{"formula": "cubic GaCoTaLi", "sg": "F-43m", "xc": "MACE-MPA-0 (machine-learned potential)", "remark": "without LO-TO splitting", "highest optical phonon frequency at Γ [cm⁻¹]": 499}
{"formula": "tetragonal Cu4Si", "sg": "I4/m", "case": "(110) facet, 4.0 Å slab", "xc": "DFT (PBEsol)", "surface energy per unit area [J m-2]": 1.92}
{"formula": "orthorhombic KCsTe3", "sg": "Cmc2_1", "xc": "DFT (PBEsol)", "E_form [eV atom⁻¹]": -0.71}
{"formula": "rhombohedral TlLuPo2", "sg": "R-3m", "case": "(11-20) facet, 6.6 Å slab", "xc": "DFT (PBEsol)", "surface energy per unit area [J m-2]": 0.56}
{"formula": "orthorhombic Sr5Ge2Sb", "sg": "Fmmm", "case": "neutral Sr vacancy (9-fold site), 32 atoms per supercell, pure elements as reference", "xc": "PET-OMat-S (machine-learned potential)", "E_f [eV]": 1.41}
{"formula": "monoclinic AlSc4YN6", "sg": "P2/m", "case": "neutral Al on the Sc site (site 2 of 2), 24 atoms per supercell, pure elements as reference", "xc": "DFT-LDA", "remark": "doubtful: it includes the strain energy of another functional's geometry", "E_f [eV]": 2.43}
{"formula": "tetragonal ZnAgGd2", "sg": "P4/mmm", "case": "(110) facet, 7.6 Å slab", "xc": "BEEF-vdW", "workfunction [eV]": 3.44}
{"formula": "trigonal Al6CuAgNi2", "sg": "P3m1", "case": "(11-20) facet, 4.1 Å slab", "xc": "r2SCAN meta-GGA", "mean NN distance [Å]": 2.440, "extent of the slab's atomic coordinates along the surface normal [Å]": 2.583, "shortest interatomic distance d_min [Å]": 2.391}
{"formula": "cubic selenium (Se)", "sg": "Pm-3m", "case": "(111) facet, 16.1 Å slab", "measured": "Se (phase not stated): work function 5.9 eV (clean surface in vacuum)", "xc": "r2SCAN meta-GGA", "workfunction [eV]": 5.22}
{"formula": "hexagonal CuCaSb", "sg": "P6_3/mmc", "measured": "a = 4.44, c = 8.14 Å (single crystal, single-crystal X-ray photographs)", "xc": "r2SCAN meta-GGA", "unit cell dimension a [Å]": 4.432, "c-axis length [Å]": 8.238, "ρ [g/cm³]": 5.341, "mean NN distance [Å]": 2.801, "shortest interatomic distance d_min [Å]": 2.559}
{"formula": "tetragonal InMgBa4", "sg": "P4/mmm", "case": "(110) facet, 9.0 Å slab", "xc": "PET-MAD-S 1.6 (machine-learned potential)", "surface energy per unit area [J m-2]": 0.37}
{"formula": "orthorhombic Ti5Ge3", "sg": "Fmmm", "case": "neutral Ge vacancy (9-fold site), calculated in a cell of 32 atoms", "xc": "BEEF-vdW", "density of states N(E) averaged over approximately EF ± 0.4 eV [states/eV per atom]": 1.143}
{"formula": "RhPtGe", "sg": "F-43m", "case": "neutral Pt-on-Rh antisite, 24-atom cell, from the pure elements", "xc": "PET-OMat-S (machine-learned potential)", "E_f [eV]": 0.02}
{"formula": "MoNiCu2", "sg": "P4mm", "case": "(110) surface, 9.1 Å film", "xc": "DFT-LDA", "density of states N(E) averaged over approximately EF ± 0.2 eV [states/eV per atom]": 0.811}
{"formula": "rhombohedral ScLuO2", "sg": "R-3m", "case": "(11-20) facet, 6.9 Å slab", "xc": "r2SCAN+rVV10", "surface energy per unit area [J m-2]": 1.33}
{"formula": "orthorhombic MgCa3S3O", "sg": "Amm2", "xc": "r2SCAN meta-GGA", "electron effective mass [m_0]": 0.51}
{"formula": "trigonal HgCd7S6Te2", "sg": "P3m1", "case": "As-for-S substitution (site 1 of 6), 1 out of 18", "xc": "HSE06 hybrid DFT", "computed largest energy gap near the Fermi level [eV]": 0.864, "computed E_LUMO − E_HOMO [eV]": 0.000}
{"formula": "tetragonal Ni2Pd5", "sg": "I4/mmm", "case": "(100) facet, 5.4 Å slab", "xc": "DFT-LDA", "remark": "doubtful: it includes the strain energy of another functional's geometry", "surface energy per unit area [J m-2]": 2.46}
{"formula": "tetragonal AlPt5Hf", "sg": "P4/mmm", "xc": "r2SCAN meta-GGA", "unit cell dimension a [Å]": 3.995, "c-axis length [Å]": 7.075}
{"formula": "KBH4", "sg": "P42/nmc", "case": "(100) surface, 4.6 Å film", "xc": "HSE06 hybrid DFT", "computed band gap [eV]": 6.60}
{"formula": "Ba3SiO", "sg": "Imma", "measured": "Ba3SiO (orthorhombic inverse perovskite, Pnma): band gap 0.62 eV (ceramic, 300 K, diffuse reflectance)", "xc": "TPSSh", "computed largest energy gap near the Fermi level [eV]": 0.332, "computed E_LUMO − E_HOMO [eV]": 0.332}
{"formula": "Sn3SiGe", "sg": "Imma", "xc": "PET-OMAD-S (machine-learned potential)", "VRH shear modulus G [GPa]": 21.41, "aggregate Young's modulus Y (VRH) [GPa]": 56.27, "highest Γ-point phonon frequency of the simulation cell [cm⁻¹]": 327.3, "enthalpy of mixing ΔH_mix from the Imma end members Sn3Si2 and Sn3Ge2 [meV per atom]": 2.869, "Voigt-Reuss-Hill Poisson ratio ν_VRH": 0.314, "theoretical Vickers hardness (Hv, empirical model) [GPa]": 3.233}
{"formula": "trigonal Al3GaAs3Sb", "sg": "P3m1", "case": "(11-20) facet, 8.2 Å slab", "xc": "HISS", "electron affinity [eV]": 3.66}
{"formula": "monoclinic AgLa2F8", "sg": "C2/m", "xc": "DFT (PBEsol)", "bulk modulus [GPa]": 37}
{"formula": "tetragonal Al2CuMo", "sg": "P4/mmm", "case": "neutral Mo on the Cu site, calculated in a cell of 32 atoms", "xc": "r2SCAN meta-GGA", "remark": "doubtful", "net magnetic moment of the simulation cell (spin only) [Bohr magnetons]": 5.645}
{"formula": "La4PtNiPd2", "sg": "Pmm2", "xc": "HSE06 hybrid DFT", "average volume per atom [Å³/atom]": 25.0}
{"formula": "rhombohedral Sb3Te2", "sg": "R-3m", "case": "(10-11) facet, 10.9 Å slab", "xc": "DFT-LDA", "workfunction [eV]": 4.96}
{"formula": "cubic ThCs2Cl6", "sg": "Fm-3m", "case": "(111) facet, 18.5 Å slab", "xc": "TASK", "computed band gap [eV]": 5.99}
{"formula": "monoclinic Cu5Pt", "sg": "P2/m", "case": "(001) facet, 6.2 Å slab", "xc": "DFT (PBEsol)", "density of states N(E) averaged over approximately EF ± 0.2 eV [states/eV per atom]": 0.419}
{"formula": "tetragonal InRu4Sc5", "sg": "P4/mmm", "case": "(101) facet, 9.4 Å slab", "xc": "r2SCAN meta-GGA", "surface energy per unit area [J m-2]": 2.09}
{"formula": "M-type lutetium tantalate", "case": "In-for-Lu substitution, 1 out of 4", "xc": "HSE06 hybrid DFT", "unit cell dimension a [Å]": 6.901, "unit cell dimension b [Å]": 10.90, "c-axis length [Å]": 4.997, "doped-site bond distance d_avg, averaged over the 8 nearest neighbours [Å]": 2.319, "per-atom volume change ΔV/V0 [%]": -0.606}
{"formula": "tetragonal Nb4TaCN4", "sg": "I4mm", "case": "(110) facet, 8.8 Å slab", "xc": "r2SCAN meta-GGA", "mean NN distance [Å]": 2.153, "extent of the slab's atomic coordinates along the surface normal [Å]": 7.120, "shortest interatomic distance d_min [Å]": 2.097}